## ZnV2O6 (C2), -1.5% biaxial strain in the (100) plane
PBEsol results
theoretical minimum direct band gap: 2.521 eV
observed: unstrained ZnV2O6 (C2/m): smallest direct gap 2.6 eV (powder, diffuse reflectance)

## pyrite-type magnesium dioxide, ε_biax = -3% in the (001) plane, all other strains zero
GW (G₀W₀@HSE06) results
theoretical minimum direct band gap: 8.803 eV
observed: MgO2 (Pa-3): optical gap 4.41 eV (nanostructure, UV-Vis absorption)

## Ge2N2O (Cmc21), +3% uniaxial strain along [010], other dimensions held
revPBE0 results
theoretical minimum direct band gap: 5.145 eV

## Sn2SiS2Se4 (P3m1), 1 GPa
rVV10 results
theoretical minimum direct band gap: 0.391 eV

## Li4AgBr5 (R3m)
vdW-DF-cx results
theoretical minimum direct band gap: 2.677 eV

## Ga3InN4 (Pmm2)
AM05 results
theoretical minimum direct band gap: 0.937 eV
observed: In0.25Ga0.75N (alloy, wurtzite, P63mc): band gap 2.71 eV (film, spectroscopic ellipsometry)

## HfCs2Br2I4 (C2/m)
HSE06 results
theoretical minimum direct band gap: 3.254 eV

## AcCsSeTe (R3m)
MS-B86bl results
theoretical minimum direct band gap: 2.673 eV

## Cs2RbP (Fm-3m)
r2SCAN results
theoretical minimum direct band gap: 1.573 eV

## MgAgCsTe2 (I-4m2), -1.5% uniaxial deformation along [100]
PBEsol+D3 results
theoretical minimum direct band gap: 1.693 eV

## beryllium sulphide (BeS) (P42/mnm), +1% uniaxial deformation along [001]
HSE06 results
theoretical minimum direct band gap: 4.999 eV

## GaCuBe2Se4 (I-42m)
revTPSS results
theoretical minimum direct band gap: 1.781 eV